lanthanum orthoniobate (space group P2/c, #13)
functional: DD-r2SCANH
computed smallest direct gap: 6.032 eV
measured: LaNbO4 (monoclinic fergusonite, C2/c): band gap 4.35 eV (powder, UV-vis diffuse reflectance)